Computed values

At the r²SCAN level, Zn2Cu2MgSr (11-20) [P-3m1, #164] (6.4 Å thick film) shows a surface energy of 1.0 J/m².

According to PBEsol, ZnAgHf (100) [I4mm, #107] (7.6 Å thick film) has a surface energy of 1.8 J/m².

At the HSE06 level, a substitutional Pd impurity at the Au site in Al2AuZr2 [P4/mbm, #127] (1/8 substitution) shows a density of states within about 0.4 eV of the Fermi level of 0.298 states/eV per atom.

According to HSE06, a neutral S vacancy (next to 4 Ni) in Ni5CoS8 [I-4m2, #119] (supercell of 28 atoms) has a density of states within about 0.4 eV of the Fermi level of 0.292 states/eV per atom.

According to r²SCAN, Cu2MnRb2Te4 [C2/m, #12] has a net magnetic moment of 0.4 μB per atom.

At the r²SCAN+rVV10 level, a substitutional Sn impurity at the As site in ThCr2Si2-type Rh2SrAs2 (1/10 substitution) shows a density of states within about 0.4 eV of the Fermi level of 0.609 states/eV per atom.

According to r²SCAN, ZrTiCuS4 [Imma, #74] has a lattice constant a of 7.134 Å, a lattice constant b of 7.306 Å and a lattice constant c of 10.19 Å.

At the PBEsol level, In3CuIr2Mg3 (10-10) [P-62m, #189] (13.2 Å thick film) shows a surface energy of 1.4 J/m².

At the HSE06 level, NiCo2Ru (11-20) [R3m, #160] (7.6 Å thick film) (remark: doubtful: the run may have ended in a false, metastable or unconverged electronic or spin state) shows a density of states within about 0.2 eV of the Fermi level of 0.298 states/eV per atom, a spin polarisation near the Fermi level of -1.80 % and a largest spin moment on one atom of 2.234 μB.

According to HSE06, AlCuPtTi (110) [F-43m, #216] (6.5 Å thick film) has a density of states within about 0.2 eV of the Fermi level of 0.421 states/eV per atom.

According to LDA, a neutral Y vacancy (20-fold site) in Al7Zn2Y3 [R-3m, #166] (48-atom cell, chemical potentials of the pure elements) (remark: doubtful: it includes the strain energy of another functional's geometry) has a formation energy of 2.9 eV.

According to MACE-MPA-0 (machine-learned potential), a neutral Ga-on-Mg antisite (next to 8 Au) in Mg5Au6Ga [C2/m] (24-atom cell, from the pure elements) has a formation energy of 1.0 eV.

At the rVV10 level, a substitutional I impurity at the Te site in Sb2Se2Te [R-3m, #166] (1/7 substitution) shows a substitution energy of -0.4 eV.

At the HSE06 level, a substitutional Mo impurity at the Sn site in chalcopyrite SnZnAs2 [I-42d, #122] (1/8 substitution) shows a calculated widest gap near the Fermi level of 1.035 eV, a calculated gap between filled and empty levels of 1.035 eV, a net spin moment of the cell of 2 μB and a largest spin moment on one atom of 1.692 μB. Experiment gives undoped SnZnAs2 (I-42d) a band gap of 0.7 eV (polycrystal, thermal gap from Arrhenius slope of high-temperature conductivity).

According to SOGGA, a substitutional Mg impurity at the Ti site in MAX-phase GaTi2C (1/16 substitution) has a substitution energy of 2.6 eV.

According to r²SCAN+D3(BJ)+SOC, a substitutional Ir impurity at the Y site in M'-TaYO4 (1/4 substitution) has a substitution energy of 10.1 eV.

At the r²SCAN+SOC level, Mo2WGe6 (010) [Immm, #71] (16.4 Å thick film) shows a work function of 4.5 eV.

At the r²SCAN level, a neutral In vacancy (site 1 of 2) in AlGa2In3Sb6 [P2, #3] (supercell of 24 atoms) shows a mean outward shift of the defect site's first shell of neighbours of -0.262 Å and a largest shift of a host atom of 0.376 Å.

At the PBEsol level, Y4Ag4TeSe7 [P3m1] shows a volume of 24 Å³ per atom.

According to MACE-MPA-0+D3(BJ) (machine-learned potential), In5AsSb4 [Cm] has a volume of 33 Å³ per atom.

At the r²SCAN level, Ir substituting for Si in chalcopyrite ZnSiAs2 [I-42d] (1 in 8) shows a calculated gap between filled and empty levels of 0.000 eV.

According to PBEsol, Zn3Ni4Mn2 (001) [C2/m, #12] (22.1 Å thick film) has a net magnetic moment of 0.8 μB per atom.

At the LDA level, a sheet of PtSn2S5Se (remark: doubtful) shows an ionization potential of 6.4 eV.

According to r²SCAN+SOC, the (10-10) surface of Y3PdIn2Al3 [P-62m] (6.2 Å film) has a work function of 3.4 eV.